Q: What does rVV10 give for SrHBr (P4/nmm, tetragonal)?
A: The theoretical largest spacing between adjacent energy levels near the Fermi level is 3.684 eV and the theoretical energy of the lowest unoccupied state relative to the highest occupied state is 3.684 eV.

Q: What does r2SCAN give for a neutral Sr vacancy in cubic SrCl2 (24-site supercell)?
A: The theoretical largest spacing between adjacent energy levels near the Fermi level is 5.787 eV and the theoretical energy of the lowest unoccupied state relative to the highest occupied state is 0.000 eV.
Experimentally, undoped SrCl2 (Fm-3m) has a band gap of 7.5 eV (Cl K and L2).

Task: estimate the HSE06@PBE result for Mo4S3Se2Te3 (Cm, monoclinic).
Answer: theoretical largest spacing between adjacent energy levels near the Fermi level 0.974 eV and theoretical energy of the lowest unoccupied state relative to the highest occupied state 0.974 eV

Task: estimate the HSE06 result for Mg substituting for Mn in ilmenite-type MnNiO3 (R-3) (25% Mg) (remark: not the ground state).
Answer: theoretical largest spacing between adjacent energy levels near the Fermi level 1.143 eV, theoretical energy of the lowest unoccupied state relative to the highest occupied state 0.412 eV, net spin magnetic moment per cell 15 μB and largest single-site spin moment (m_max) 3.183 μB
In experiments on MnNiO3 (rhombohedral, R-3), the band gap is 2.2 eV (nanostructure, UV-visible absorption).

Q: What does HSE06+D3(BJ) give for an In-on-Si substitution in β-SiC (on 1 of 16 sublattice sites)?
A: The theoretical largest spacing between adjacent energy levels near the Fermi level is 1.915 eV, the theoretical energy of the lowest unoccupied state relative to the highest occupied state is 0.000 eV and the largest single-site spin moment (m_max) is 0.077 μB.
When undoped SiC (3C, F-43m) is measured, the band gap is 2.36 eV (300 K).

Q: What does HSE06 give for an isolated sheet of GaTe?
A: The theoretical largest spacing between adjacent energy levels near the Fermi level is 2.312 eV and the theoretical energy of the lowest unoccupied state relative to the highest occupied state is 2.312 eV.

Q: What does r2SCAN give for Si7Ge6Sn (Cm, monoclinic)?
A: The theoretical largest spacing between adjacent energy levels near the Fermi level is 0.323 eV and the theoretical energy of the lowest unoccupied state relative to the highest occupied state is 0.323 eV.

Task: estimate the PW91 result for B6P (R-3m, rhombohedral).
Answer: theoretical largest spacing between adjacent energy levels near the Fermi level 2.508 eV and theoretical energy of the lowest unoccupied state relative to the highest occupied state 2.508 eV
In the lab, it shows a band gap of 3.4 eV (rhombohedral, 298 K, indirect).

Task: estimate the HSE03 result for Si substituting for Ga (site 2 of 5) in Ga5AlN6 (P3m1) (20% Si) (remark: doubtful).
Answer: theoretical largest spacing between adjacent energy levels near the Fermi level 2.487 eV, net spin magnetic moment per cell 0.120 μB and largest single-site spin moment (m_max) 0.030 μB

Task: estimate the PBEsol result for a F-on-O substitution in monoclinic NaOH (P2_1/m, monoclinic) (25% F doping, +0.75% biaxial strain in the (010) plane).
Answer: theoretical largest spacing between adjacent energy levels near the Fermi level 2.441 eV and theoretical energy of the lowest unoccupied state relative to the highest occupied state 0.641 eV

Q: What does PBEsol give for a sheet of GaSe?
A: The theoretical largest spacing between adjacent energy levels near the Fermi level is 1.703 eV and the theoretical energy of the lowest unoccupied state relative to the highest occupied state is 1.703 eV.

Q: What does PBEsol give for a neutral Sn vacancy in HfSnO4 (Cmmm) (24-atom cell)?
A: The theoretical largest spacing between adjacent energy levels near the Fermi level is 2.625 eV and the theoretical energy of the lowest unoccupied state relative to the highest occupied state is 0.000 eV.

Task: estimate the B3LYP result for InSb-I (remark: doubtful: the run may have ended in a false, metastable or unconverged electronic or spin state).
Answer: theoretical largest spacing between adjacent energy levels near the Fermi level 0.340 eV and theoretical energy of the lowest unoccupied state relative to the highest occupied state 0.340 eV
Experiment gives it a band gap of 0.18 eV (sphalerite, at Γ).

Task: estimate the HSE06+D3(BJ) result for an Al-on-Ge substitution (site 2 of 3) in Ge3Si3N8 (Pm, monoclinic) (on 1 of 6 sublattice sites) (remark: doubtful: the k-mesh, or the interpolation on it, may be too coarse).
Answer: theoretical largest spacing between adjacent energy levels near the Fermi level 3.832 eV, net spin magnetic moment per cell 1 μB and largest single-site spin moment (m_max) 0.205 μB

Task: estimate the r2SCAN result for Te substituting for I in Cs2PtI6 (Fm-3m) (4.17% Te).
Answer: theoretical largest spacing between adjacent energy levels near the Fermi level 0.373 eV and theoretical energy of the lowest unoccupied state relative to the highest occupied state 0.000 eV
Experiment gives undoped Cs2PtI6 (Fm-3m) an optical gap of 1.3 eV (powder, UV-vis-NIR with integrating sphere).

Task: estimate the PBEsol result for a N-on-C substitution (next to 1 Si and 3 Sn) in SnSi2C3 (P3m1, trigonal) (on 1 of 12 sublattice sites).
Answer: theoretical largest spacing between adjacent energy levels near the Fermi level 0.588 eV and theoretical energy of the lowest unoccupied state relative to the highest occupied state 0.000 eV

Task: estimate the HSE06 result for Hf2ZrTiO8 (C222, orthorhombic).
Answer: theoretical largest spacing between adjacent energy levels near the Fermi level 4.634 eV and theoretical energy of the lowest unoccupied state relative to the highest occupied state 4.634 eV

Q: What does PBEsol give for SnSi7C8 (Cm, monoclinic)?
A: The theoretical largest spacing between adjacent energy levels near the Fermi level is 1.516 eV and the theoretical energy of the lowest unoccupied state relative to the highest occupied state is 1.516 eV.

Q: What does r2SCAN+rVV10 give for Cd substituting for Al in Sc2AlN3 (P-3m1) (1 in 4)?
A: The theoretical largest spacing between adjacent energy levels near the Fermi level is 0.958 eV and the theoretical energy of the lowest unoccupied state relative to the highest occupied state is 0.000 eV.

Q: What does PBE0 give for Y2SSe2 (P-6m2, hexagonal) (-1% biaxial strain in the (0001) plane, indexed on the ordered cell)?
A: The theoretical largest spacing between adjacent energy levels near the Fermi level is 2.430 eV and the theoretical energy of the lowest unoccupied state relative to the highest occupied state is 2.430 eV.

Task: estimate the PBE result for a neutral Cl vacancy (next to 2 Br, 4 Cl, 4 Cs and 4 Rb) in Cs2Rb2Cl3Br (Pmm2, orthorhombic) (32-atom supercell at +0.8% (100) epitaxial strain, {110} in tetragonal indexing).
Answer: theoretical largest spacing between adjacent energy levels near the Fermi level 3.757 eV and theoretical energy of the lowest unoccupied state relative to the highest occupied state 0.133 eV

Q: What does r2SCANh give for a neutral native O interstitial in WMoO4 (P-6m2, hexagonal) (24-site supercell)?
A: The theoretical largest spacing between adjacent energy levels near the Fermi level is 1.107 eV and the theoretical energy of the lowest unoccupied state relative to the highest occupied state is 1.107 eV.

Q: What does r2SCANh give for NaNbO3 (R3c, rhombohedral)?
A: The theoretical largest spacing between adjacent energy levels near the Fermi level is 4.064 eV and the theoretical energy of the lowest unoccupied state relative to the highest occupied state is 4.064 eV.
When NaNbO3 (Pbcm) is measured, the band gap is 3.28 eV (approximate).

Q: What does HSE06@PBE give for Pb2TeS (R-3m, rhombohedral)?
A: The theoretical largest spacing between adjacent energy levels near the Fermi level is 1.071 eV and the theoretical energy of the lowest unoccupied state relative to the highest occupied state is 1.071 eV.

Q: What does PBE0@PBE give for stishovite (SiO2)?
A: The theoretical largest spacing between adjacent energy levels near the Fermi level is 8.268 eV and the theoretical energy of the lowest unoccupied state relative to the highest occupied state is 8.268 eV.
When SiO2 (P42/mnm) is measured, the optical gap is 8.75 eV (single crystal, 290 K, optical absorption threshold).

Task: estimate the HSE06@PBE result for a neutral Al-on-In antisite defect in InAl2P3 (Imm2, orthorhombic) (30-site supercell).
Answer: theoretical largest spacing between adjacent energy levels near the Fermi level 2.277 eV and theoretical energy of the lowest unoccupied state relative to the highest occupied state 2.277 eV

Task: estimate the LDA+U result for Al substituting for Mg (site 3 of 4) in Mg2ZnO3 (P3m1) (8.33% Al).
Answer: theoretical largest spacing between adjacent energy levels near the Fermi level 2.438 eV and theoretical energy of the lowest unoccupied state relative to the highest occupied state 0.000 eV

Q: What does PBEsol give for Cd2GeSiO6 (R3, rhombohedral)?
A: The theoretical largest spacing between adjacent energy levels near the Fermi level is 2.046 eV and the theoretical energy of the lowest unoccupied state relative to the highest occupied state is 2.046 eV.

Q: What does PBE0 give for a S-on-I substitution in CsICl2 (R-3m, rhombohedral) (on 1 of 8 sublattice sites) (remark: doubtful)?
A: The theoretical largest spacing between adjacent energy levels near the Fermi level is 2.215 eV.

Q: What does r2SCAN+rVV10 give for a neutral S-on-Se antisite defect (next to 2 Ge and 1 Sn) in SnGeSSe (Pm, monoclinic) (32-site supercell)?
A: The theoretical largest spacing between adjacent energy levels near the Fermi level is 0.856 eV and the theoretical energy of the lowest unoccupied state relative to the highest occupied state is 0.856 eV.

Task: estimate the HSE06@PBE result for MgCd2S2Se (Cm) (under -2.4% of biaxial strain in the (11-20) plane (on the ordered crystal's own axes)).
Answer: theoretical largest spacing between adjacent energy levels near the Fermi level 1.958 eV and theoretical energy of the lowest unoccupied state relative to the highest occupied state 1.958 eV

Task: estimate the rev-vdW-DF2 result for a neutral Te vacancy (site 1 of 4) in Al2Te3 (R3) (30-atom cell).
Answer: theoretical largest spacing between adjacent energy levels near the Fermi level 0.671 eV and theoretical energy of the lowest unoccupied state relative to the highest occupied state 0.671 eV
In experiments on undoped Al2Te3 (phase not stated), the band gap is 2.5 eV.